Computed values

Formula  Space group  Case  Theory  Remark  Result  expt.
monoclinic Sr3Ga2As4  C2/m, #12  -  r2SCAN  -  electronic DOS in a window of about ±0.4 eV centered on the Fermi energy 0.070 states/eV per atom  -
monoclinic CdZn3Se4  Cm, #8  boron substituting for zinc (site 1 of 3), 1 in every 12 substituted  r2SCAN  -  computed widest DOS gap near the Fermi level E_F 1.315 eV; computed occupied-unoccupied gap 0.000 eV  CdZn3Se4 (alloy, F-43m): band gap 2.46 eV (film, 15 K, photoluminescence)
tetragonal LuCo2Ge2 (1 0 0) surface  I4/mmm, #139  5.8 Å thick film  HSE06  -  workfunction 4.1 eV  -
tetragonal ZrMoO4  I4_1/amd, #141  -  HSE06  -  formation energy -2.7 eV atom⁻¹  -
orthorhombic YAu3 (0 0 1) surface  Pmmn, #59  5.1 Å thick film  MVS  -  workfunction 4.0 eV  -
tetragonal Ta2Nb5 (1 1 0) surface  I4/mmm, #139  11.6 Å thick film  N12  -  workfunction 4.3 eV  -
B4PAsSb2  Pmm2  N substituting for As, 1 in 8  rev-vdW-DF2  doubtful: it includes the strain energy of another functional's geometry  substitution energy E_sub 1.5 eV  -
hexagonal magnesium silicide  P-62m, #189  -  HSE06  -  computed energy band gap 0.0 eV  Mg2Si (antifluorite, Fm-3m): band gap 0.77 eV (0 K)
rhombohedral NbV2C2  R-3m, #166  neutral vanadium monovacancy, pure-element reservoirs, 35-atom supercell  MACE-MPA-0 (machine-learned potential)  -  formation energy E_f 3.6 eV  -
HfTi4Mo3Si8  Pmm2  As substituting for Si (site 2 of 4), 1 in 16  MS-B86bl  -  electronic DOS in a window of about ±0.4 eV centered on the Fermi energy 0.560 states/eV per atom  -
monoclinic Ca6SeTe5 (0 1 0) surface  C2/m, #12  19.8 Å thick film  HSE06  -  ⟨d_NN⟩ 3.068 Å; extent of the slab's atomic coordinates along the surface normal 18.06 Å; minimum interatomic distance 2.891 Å  -
AuZnGe  F-43m  Mg substituting for Zn, 1 in 8  r2SCAN  -  substitution energy E_sub -0.9 eV  -
orthorhombic Sc2ZrNiAu2Al3 (0 1 0) surface  Amm2, #38  18.7 Å thick film  r2SCAN  -  workfunction 3.8 eV  -
monoclinic Sn2GeSi2  C2/m, #12  -  PBEsol  -  aggregate shear-wave velocity V_S 2.815 km s⁻¹; Debye characteristic temperature from elastic data 314.7 K  -
tetragonal MoWO6  P4mm, #99  vanadium substituting for tungsten, 1 in every 4 substituted  LAK  doubtful: it includes the strain energy of another functional's geometry  substitution energy E_sub 1.7 eV  -
CaIrO3-type magnesium metasilicate  -  tin substituting for magnesium, 1 in every 6 substituted  revPBE0  -  computed widest DOS gap near the Fermi level E_F 4.317 eV; computed occupied-unoccupied gap 4.317 eV  undoped MgSiO3 (enstatite, Pbca): band gap 8.8 eV (300 K, normal-incidence specular reflectance)
D019 MoIr3  -  antimony substituting for molybdenum, 1 in every 6 substituted  BEEF-vdW  -  electronic DOS in a window of about ±0.4 eV centered on the Fermi energy 0.664 states/eV per atom  -
tetragonal BaEuFe2O5  P4/mmm, #123  neutral oxygen monovacancy (site 2 of 2), pure-element reservoirs, 36-atom supercell  r2SCAN  not the ground state  formation energy E_f 4.0 eV  -
MgV2O5  Cmcm  -  HSE06  -  computed occupied-unoccupied gap 3.495 eV; max. atomic spin moment m_s 1.025 Bohr magnetons  -
trigonal KNaTeBr6  P312, #149  neutral interstitial argon atom, 27-atom supercell  HSE06+SOC  -  computed widest DOS gap near the Fermi level E_F 2.810 eV; computed occupied-unoccupied gap 2.810 eV  -
Sr2AuCu  P21/m  -  PET-OMat-S (machine-learned potential)  -  atomic volume 29 Å3/atom  -
rhombohedral LiRuBi2O6  R3, #146  neutral bismuth monovacancy (site 1 of 2), pure-element reservoirs, 30-atom supercell  LDA  not the ground state; doubtful: it includes the strain energy of another functional's geometry  formation energy E_f 3.9 eV  -
KTmS2  R-3m  (11-20) surface, 6.0 Å film  PBEsol  -  ⟨d_NN⟩ 2.736 Å; extent of the slab's atomic coordinates along the surface normal 4.379 Å; minimum interatomic distance 2.575 Å  -
orthorhombic V2MoGe6 (0 0 1) surface  C222, #21  19.7 Å thick film  HSE06  -  computed energy band gap 0.0 eV  -